ZrGeO4 (P4/nbm) was studied in PBEsol, where its ρ equals 6.144 g/cm³, its mean nearest-neighbour distance equals 1.860 Å, its a-axis length equals 5.119 Å, its lattice constant c equals 4.701 Å and its average distance from the Ge site to its 4 nearest neighbors equals 1.793 Å.
Within PET-MAD-S 1.6 (machine-learned potential), Al2 As3 Ga1 (I4̄m2) ([001] axis strained by +2%, remaining dimensions unchanged) is found to have a lowest ω_opt(Γ) (< 0 if imaginary) of 86.75 cm-1.
Within r2SCAN, cobalt (I4̄3m) is found to have a cell volume per atom of 10.9 A^3/atom. Measurements on Co (Fm-3m) find a volume of 11.17 Å³/atom (diffraction).
Within PBE, N5 Nb2 Ti2 Zr1 (R3m) (shear strain of +3% between the [0001] and [11̄00] directions) is found to have a mean nearest-neighbour distance of 2.150 Å, a shortest Ti nearest-neighbour distance of 2.112 Å and a distance from Ti to its farthest first-shell neighbor of 2.180 Å.
C1 Ge1 Nb1 Tl1 (R3m) was studied in PET-MAD-S 1.6 (machine-learned potential), where its lowest ω_opt(Γ) (< 0 if imaginary) equals -41.46 cm-1.
Within PBEsol, Cu2 O4 Sn1 Zn1 (P3̄m1) (ε_biax = +1.5% in the (0001) plane) is found to have an a-axis length of 3.296 Å, a lattice constant c of 11.32 Å, a ρ of 5.849 g/cm³, a mean nearest-neighbour distance of 1.886 Å, a shortest O nearest-neighbour distance of 1.759 Å and a distance from O to its farthest first-shell neighbor of 1.869 Å.
Al1 Ga3 In2 N6 (Cm) was studied in PET-OMat-S (machine-learned potential) (remark: without LO-TO splitting), where its highest optical phonon frequency at Γ equals 692 cm-1.
Within PET-OMat-S (machine-learned potential), Ti2GaAl (Cmmm) (remark: without LO-TO splitting) is found to have a highest optical phonon frequency at Γ of 319 cm-1.
Within GFN1-xTB (tight binding), ordered Hf₀.₂₅Ti₀.₇₅N (P4/mmm) is found to have a cell volume per atom of 9.4 A^3/atom.
Within PBE+rVV10L, As1 Au1 Cl1 Sc1 (P3m1) (cell parameters taken from AuInAsCl) (remark: doubtful) is found to have a D(E) averaged from about 0.2 eV below to about 0.2 eV above EF of 0.694 states/eV per atom and a mean Fermi speed of 1.417 10⁵ m/s.
Gd10RhCd3 (P63/mmc) was studied in PBE+U, where its cell volume per atom equals 29.5 A^3/atom.
Within PBE, Ba1 Hf1 Mn2 O6 (R3) is found to have a ρ of 6.757 g/cm³, a mean nearest-neighbour distance of 2.045 Å, an a-axis length of 5.408 Å, a lattice constant c of 15.18 Å and a Mn-site bond distance averaged over the first neighbor shell of 2.122 Å.
Within PBEsol, MnP-type NiSi (Pnma) is found to have a cell volume per atom of 11.8 A^3/atom. Measurements on it find a volume of 12.09 Å³/atom (diffraction).
Within PBE, Dy3V3In (P21/m) is found to have a ΔHf of 0.22 eV/atom.
Re1 S8 V2 W1 (P6̄m2) (cell parameters taken from WMo₂ReS₈) was studied in PBE+D3(BJ), where its mean nearest-neighbour distance equals 2.372 Å and its average distance from the V site to its 6 nearest neighbors equals 2.345 Å.
Within WC, C14 Laves phase TiFe2 (P63/mmc) (+3% uniaxial strain along [11-20]) is found to have a magnetic moment of 0.42 μB/atom.
Within PET-OMat-S (machine-learned potential), Ag1 Al1 Cu1 Ni1 (F4̄3m) is found to have a lowest ω_opt(Γ) (< 0 if imaginary) of 141.1 cm-1.
Nb2 S5 (Pmmn) was studied in LDA, where its cell volume per atom equals 24.5 A^3/atom.
Al4 Fe1 Hg1 S8 (F4̄3m) was studied in PBEsol, where its cell volume per atom equals 18.4 A^3/atom.
Within PBEsol, ilmenite cadmium metastannate (R3̄) ([0001] axis strained by +2.4%, remaining dimensions unchanged) is found to have a calculated band-gap energy of 0.96 eV. As measured, unstrained CdSnO3 (ilmenite, R-3) has a band gap of 3.07 eV.
Within SevenNet-l3i5 (machine-learned potential), B1 In1 N2 (Pmm2) (remark: doubtful: it includes the strain energy of another functional's geometry) is found to have a ΔHf of -0.01 eV/atom.
Within LDA, ordered W₀.₇₅Mo₀.₂₅O₃ (I4mm) (remark: doubtful) is found to have a direction-averaged hole mass mh (harmonic mean) of 1.646 mₑ.
Within optB88-vdW, MoSSe (P63mc) is found to have a ΔHf of -0.88 eV/atom.
Cd1 O4 Pb1 Zn1 (Pmma) was studied in MACE-MPA-0+D3(BJ) (machine-learned potential), where its cell volume per atom equals 13.8 A^3/atom.
Pb5 Si2 Sn1 (P3m1) (pressure: 3 GPa) was studied in PBE, where its a-axis length equals 4.524 Å, its lattice constant c equals 15.17 Å, its ρ equals 7.481 g/cm³, its mean nearest-neighbour distance equals 2.694 Å, its shortest Pb nearest-neighbour distance equals 2.728 Å and its distance from Pb to its farthest first-shell neighbor equals 2.987 Å.
Within LDA, Ge1 Si5 W3 (Cm) (uniaxial [010] strain of +3%) (remark: doubtful) is found to have a D(E) averaged from about 0.2 eV below to about 0.2 eV above EF of 0.099 states/eV per atom.
Hf1 S1 Se1 (P3m1) (shear strain of +1.5% between the [11̄00] and [112̄0] directions) was studied in LAK, where its calculated band-gap energy equals 1.01 eV.
Within PBE, Ge3Si3N8 (Imm2) (remark: doubtful) is found to have a ΔHf of -0.41 eV/atom.
As1 Ca2 O6 V1 (Cmc2₁) was studied in PBE+U, where its magnetic moment equals 0.00 μB/atom.
Within PBEsol, Al3InP2As2 (Fmm2) is found to have a calculated band-gap energy of 1.27 eV.
Within PBE+D3(BJ), Mo1 Se3 Te1 W1 (P3m1) (pressure: 1.5 GPa) is found to have an a-axis length of 3.313 Å, a lattice constant c of 12.80 Å, a ρ of 8.791 g/cm³, a mean nearest-neighbour distance of 2.559 Å, a shortest W nearest-neighbour distance of 2.539 Å and a distance from W to its farthest first-shell neighbor of 2.541 Å.
Within rev-vdW-DF2, Ge3Ta5C5Sn3 (P3m1) is found to have a D(E) averaged from about 0.4 eV below to about 0.4 eV above EF of 0.546 states/eV per atom.